Computed values

monoclinic CdPb3Se4 [C2/m, monoclinic] by DFT-LDA => hole conductivity effective mass (directional harmonic mean) 0.153 m_0
FeB-type titanium monosilicide [Pnma, orthorhombic] by GGA-PBE (remark: doubtful: it includes the strain energy of another functional's geometry) => formation energy per atom -0.8 eV atom⁻¹; vs expt.: formation enthalpy = -143 kJ/mol, or -0.741 eV/atom (mass spectrometry)
tungsten disulfide, two-dimensional crystal by HSE06 hybrid DFT => theoretical VBM–CBM gap 2.4 eV
Bi2Te3, sheet by rSCAN (remark: doubtful: it includes the strain energy of another functional's geometry) => formation energy per atom -0.2 eV atom⁻¹
TaNbCN [P3m1] by MACE-MPA-0 (machine-learned potential) => cell volume per atom 11 Å3/atom
Sn2SiGeC4 [P3m1], 3 + 3 superlattice by HSE06@PBE => theoretical VBM–CBM gap 1.9 eV
MoWS3Se [P3m1], 1 + 1 superlattice by GFN1-xTB (tight binding) (remark: doubtful: it relaxed to a cell whose proportions differ from the given one's by over 8%) => cell volume per atom 18 Å3/atom
monoclinic AlGa2BN2As2 [Pm, monoclinic], 1 + 1 superlattice by GGA-PBEsol => average distance between each Al atom and its closest neighbour 1.862 Å, average distance between each B atom and its closest neighbour 1.564 Å
InAlSbAs [R3m] by GGA-PBE (remark: doubtful: the gap is so narrow that the bands may be crossed or inverted) => theoretical VBM–CBM gap 0.1 eV
hexagonal WMoSe2Te2 [P-6m2, hexagonal], 1 + 1 superlattice by optB88-vdW => hole conductivity effective mass (directional harmonic mean) 0.653 m_0
monoclinic Ni2RuPdGe2Si2 [Pm, monoclinic], 2 + 2 superlattice by GGA-PBE => formation energy per atom -0.4 eV atom⁻¹
orthorhombic CdZnSeTe [Pmm2, orthorhombic], 3 + 3 superlattice by PBE+D3(BJ) => cell volume per atom 29 Å3/atom
monoclinic ordered Sn0.25Si0.375Ge0.375 [Pm, monoclinic], 1 + 1 superlattice by SevenNet-l3i5 (machine-learned potential) => G_VRH 26.84 GPa, E_VRH 70.43 GPa, ω_max(Γ) of the simulation cell 422.8 1/cm
ZrTi [P-3m1], 4 + 4 superlattice by EAM (force field) => cell volume per atom 21 Å3/atom
TaNb3As2P2 [Pmm2] by PET-OMAD-S (machine-learned potential) => formation energy per atom -0.9 eV atom⁻¹
tetragonal SnZn2Ru4Ge [P4/mmm, tetragonal], 1 + 1 superlattice by PET-OMat-S (machine-learned potential) => formation energy per atom 0.0 eV atom⁻¹
monoclinic ordered Hf0.5Ti0.5N [C2/m, monoclinic] by DFT-LDA => cell volume per atom 10 Å3/atom
orthorhombic NiPdCoFe [Pmmm, orthorhombic] by DFT-LDA => net magnetization 1.4 μB per atom; vs expt.: Fe0.25Co0.25Ni0.25Pd0.25 (alloy, Fm-3m): saturation moment per atom = 1.458 μB (50 K, isothermal magnetization curve)
SiC3 [P-4m2] by GGA-PBE => cell volume per atom 8 Å3/atom
InTe, sheet, two layers, parallel, Te over Te by HSE03 => theoretical VBM–CBM gap 1.7 eV
cubic WMnSrBaO6 [F-43m, cubic], 1 + 1 superlattice by RPBE (remark: doubtful: it includes the strain energy of another functional's geometry) => formation energy per atom -2.3 eV atom⁻¹
orthorhombic SnCsClI2 [Pmmm, orthorhombic] by AM05 => hole conductivity effective mass (directional harmonic mean) 0.368 m_0
hexagonal In2GaScO6 [P-6m2, hexagonal], 1 + 1 superlattice by SevenNet-l3i5+D3(BJ) (machine-learned potential) => formation energy per atom -2.2 eV atom⁻¹
tetragonal TiNbSr2O6 [P4/mmm, tetragonal] by GGA-PBE => average DOS within approximately ±0.4 eV of the Fermi level 0.194 states/eV per atom